Calculated properties

With DFT-PBE, we obtain for BaHfGeCl (R3m) a V/N of 27.4 Å3/atom.
With PBE+D3(BJ), we obtain for MoWS4 (P-6m2) a V/N of 17.3 Å3/atom.
With DFT-PBE, we obtain for YSc2GaN4 (I-4m2) a V/N of 12.1 Å3/atom.
Calculations on CuScGaC2 (P-4m2) with DFT-PBEsol yield a V/N of 13.0 Å3/atom.
Calculations on TaSi2 (Cmcm) with DFT-PBEsol yield a V/N of 14.8 Å3/atom. When TaSi2 (P6422) is measured, the volume is 14.47 Å³/atom (diffraction).
Calculations on Zr2TiC3 (P-3m1) with DFT-PBE yield a V/N of 12.1 Å3/atom.
With DFT-PBEsol, we obtain for LiLaSb2 (P4/nmm) (-2.25% biaxial strain in the (001) plane) a V/N of 25.2 Å3/atom.
Calculations on InScAsI (P-6m2) with rev-vdW-DF2 yield a V/N of 32.3 Å3/atom.
Calculations on H2CdO2 (P-3m1) (-0.8% biaxial strain in the (0001) plane) with PET-OMAD-S+D3(BJ) (machine-learned potential) yield a V/N of 9.3 Å3/atom. Experiment gives unstrained H2CdO2 (Cm) a volume of 9.85 Å³/atom (diffraction).
With GFN1-xTB (tight binding), we obtain for GaAl4P5 (R3m) (+2% biaxial strain in the (0001) plane) a V/N of 22.3 Å3/atom.
Calculations on CoNi3Si4 (Pm) with DFT-PBE yield a V/N of 12.1 Å3/atom.
With Stillinger-Weber (force field), we obtain for zinc-blende ZnSe (F-43m) a V/N of 22.8 Å3/atom. Measurements on it find a volume of 22.76 Å³/atom (diffraction).
Calculations on In2GaAl3N6 (P31m) (+1.2% uniaxial strain along [0001]) with DFT-PBE yield a V/N of 12.6 Å3/atom.
Calculations on InAlO3 (R32) with MACE-MPA-0 (machine-learned potential) yield a V/N of 10.8 Å3/atom.
Calculations on zinc-blende GaAs (F-43m) (+1.5% biaxial strain in the (001) plane) with RPBE yield a V/N of 25.1 Å3/atom. Experimentally, unstrained GaAs (F-43m) has a volume of 22.59 Å³/atom (diffraction).
Calculations on TiNbAlC (P-3m1) (+2.4% uniaxial strain along [1-100]) with DFT-PBE yield a V/N of 14.6 Å3/atom.
With DFT-PBE, we obtain for La2PdCuSi4 (Amm2) a V/N of 19.7 Å3/atom.
Calculations on ZrCuInBi (P4/nmm) (+1% biaxial strain in the (001) plane) with MACE-MPA-0 (machine-learned potential) yield a V/N of 21.7 Å3/atom.
Calculations on In3GaAsSb3 (Pmm2) (+1.6% uniaxial strain along [010]) with DFT-PBEsol yield a V/N of 31.7 Å3/atom.
Calculations on La2Ti2O7 (Cmc21) with DFT-PBE yield a V/N of 13.0 Å3/atom. Measurements on La2Ti2O7 (P21) find a volume of 12.65 Å³/atom (diffraction).
Calculations on Ti3SnC4 (P-43m) with PET-OMat-S (machine-learned potential) yield a V/N of 14.1 Å3/atom.
With PET-OMAD-S (machine-learned potential), we obtain for YSc2N3 (P-3m1) a V/N of 12.2 Å3/atom.
Calculations on CoCu (P2/m) with DFT-PBEsol yield a V/N of 10.9 Å3/atom.
Calculations on ZrSi2N4 (I-42d) with RPBE yield a V/N of 10.9 Å3/atom.
Calculations on Sr6Ru2ZnO12 (C2/m) (+1.2% biaxial strain in the (001) plane) with PET-OMAD-S+D3(BJ) (machine-learned potential) yield a V/N of 13.4 Å3/atom.
Calculations on Li4CaN2 (I41/amd) with MACE-MPA-0 (machine-learned potential) yield a V/N of 12.8 Å3/atom.
With PET-OMat-S (machine-learned potential), we obtain for Ag3Cu3Sn2 (Pmm2) (-1% biaxial strain in the (001) plane) a V/N of 17.0 Å3/atom.
Calculations on HfZrTi2N4 (R3m) with PET-OMAD-S (machine-learned potential) yield a V/N of 10.5 Å3/atom.
Calculations on MgSiSb2 (P4/mmm) with DFT-PBEsol yield a V/N of 22.0 Å3/atom.
Calculations on LaYRh6Sn4 (P6/mmm) with DFT-PBE yield a V/N of 20.2 Å3/atom.
With DFT-PBE, we obtain for Au4PbSnP4 (Amm2) (at 1 GPa) a V/N of 21.1 Å3/atom.
With DFT-PBE, we obtain for PdNi7Ge4Si4 (Pm) (+1.5% biaxial strain in the (001) plane) a V/N of 13.5 Å3/atom.